Simulation summary

crystal	space group	system	functional	remark	result	measured
rhombohedral yttrium scandium indium nitride (Y₂ScInN₄)	R3m	-1.5% equibiaxial strain in (0001)	PET-MAD-S 1.6 (machine-learned potential)	-	atomic volume 13.0 Å³/atom	-
cubic NaSbF₆ (sodium hexafluoroantimonate)	Fm-3m	-	PBEsol	-	total (electronic + ionic) dielectric constant 3.5	-
chalcopyrite magnesium silicon nitride	-	-	PBEsol	-	volumetric mass density 3.146 g/cm^3; average nearest-neighbor distance ⟨d_NN⟩ 1.840 angstrom; unit cell dimension a 4.609 angstrom; lattice parameter c 7.994 angstrom; minimum distance from Mg to any other atom 2.096 angstrom	MgSiN2 (Pna21): density = 3140 kg/m³, or 3.14 g/cm³ (ceramic, 300 K)
orthorhombic Li₂BeSiO₄ (lithium beryllium silicate)	C222₁	-0.5% equibiaxial strain in (001)	PBE0@PBE	-	calculated minimum vertical band gap 8.396 eV	-
tetragonal Pb₂ZrTiO₆ (PZT 50/50)	I4mm	-	PBEsol	-	lowest ω_opt(Γ) (< 0 if imaginary) -25.96 cm⁻¹; mean high-frequency relative permittivity 6.875; directionally averaged long-wavelength refractive index 2.622; double refraction (n_e − n_o) -0.061	PbZr0.5Ti0.5O3 (alloy, P4mm): refractive index = 2.54 (film, ellipsometry at 633 nm); PbZr0.5Ti0.5O3 (perovskite, P4mm): electronic permittivity = 5.64 (film, spectroscopic ellipsometry)
orthorhombic Sn₃GeO₈	Cmmm	-	SevenNet-0 (machine-learned potential)	-	lowest ω_opt(Γ) (< 0 if imaginary) 115.4 cm⁻¹	-
β-lithium antimonide	-	-	HSE06@PBE	-	calculated band-gap energy 1.19 eV	band gap = 1.25 eV (β)
InGaAlAs3	P3m1	-3% biaxial strain in the (0001) plane	MACE-MPA-0 (machine-learned potential)	-	atomic volume 24.5 Å³/atom	-
tetragonal intermetallic CrCuHgZn	P4mm	pressure: 8 GPa	PBEsol	-	atomic volume 14.0 Å³/atom	-
wurtzite aluminum antimonide	-	+0.8% equibiaxial strain in (0001)	CHGNet 0.3.0 (machine-learned potential)	-	E(ε) − E(0) 0.955 meV atom⁻¹; avg. in-plane stress (+ = tension) 0.532 GPa	-
tetragonal intermetallic TiAgCoAl	P4mm	-	rSCAN	-	total magnetic moment per atom 0.26 Bohr magnetons per atom	-
orthorhombic barium cadmium sulfide (BaCd₂S₃)	Cmmm	pressure: 1 GPa	PET-OMat-S (machine-learned potential)	-	atomic volume 28.0 Å³/atom	-
trigonal GeBi₄Te₇	P-3m1	pressure: 3 GPa	rev-vdW-DF2	-	relative volume change -6.545 %	-
ScGe₂SbS₅	-	2D sheet, ε_biax = +0.5% in plane	SCAN	doubtful	valence band maximum below the vacuum level 6.68 eV	-
tetragonal intermetallic CaMg₂	I4/mmm	-	PBEsol	-	unit cell dimension a 3.736 angstrom; lattice parameter c 11.81 angstrom; volumetric mass density 1.786 g/cm^3; average nearest-neighbor distance ⟨d_NN⟩ 3.188 angstrom	-
WSeTe	-	sheet	LDA	-	lowest ω_opt(Γ) (< 0 if imaginary) 137.0 cm⁻¹	-
LiAg2F6	P321	-	PBE+D3(BJ)	doubtful: it includes the strain energy of another functional's geometry	ΔH_f -1.43 eV atom⁻¹	-
trigonal indium aluminum phosphide (InAl₂P₃)	P3m1	with the lattice vectors of InAl₂As₃	PET-OMAD-S (machine-learned potential)	-	elastic constant C44 31.20 GPa; Hill-averaged Poisson ratio 0.197; longitudinal sound speed in the polycrystalline material 5.655 km s⁻¹; v_t (polycrystal) 3.474 km s⁻¹; θ_D from the mean sound velocity 392.6 K	-
cubic intermetallic FeMo	Pm-3m	-	vdW-DF-cx	-	θ_D from the mean sound velocity 350.1 K	-
In6O	R-3m	-	LDA	-	density of electronic states g(E) within roughly 0.4 eV on either side of the Fermi level 0.409 states/eV per atom	-
hexagonal intermetallic AuCu₃InBi	P-6m2	-	r2SCAN	-	volumetric mass density 10.75 g/cm^3; average nearest-neighbor distance ⟨d_NN⟩ 2.604 angstrom; unit cell dimension a 4.599 angstrom; lattice parameter c 5.997 angstrom; mean distance between the gold site and the 11 closest atoms 2.870 angstrom	-
HfMo2N3	C2/m	+2.4% biaxial strain in the (010) plane, other dimensions held	PET-MAD-S 1.6 (machine-learned potential)	-	E(ε) − E(0) 25.56 meV atom⁻¹; avg. in-plane stress (+ = tension) 15.41 GPa	-
orthorhombic FeSe (iron selenide)	Pnma	-	rev-vdW-DF2	-	volumetric mass density 8.015 g/cm^3; average nearest-neighbor distance ⟨d_NN⟩ 2.334 angstrom; unit cell dimension a 5.382 angstrom; unit cell dimension b 3.534 angstrom; lattice parameter c 5.874 angstrom; minimum distance from Fe to any other atom 2.334 angstrom	FeSe (P4/nmm): density = 6.7 g/cm³ (300 K)
demicheleite-(Br) (bismuth sulfobromide)	Pnma	+2% equibiaxial strain in (010)	PBE+D3(BJ)	doubtful	hole effective mass (harmonic mean over directions) 1.063 m0	-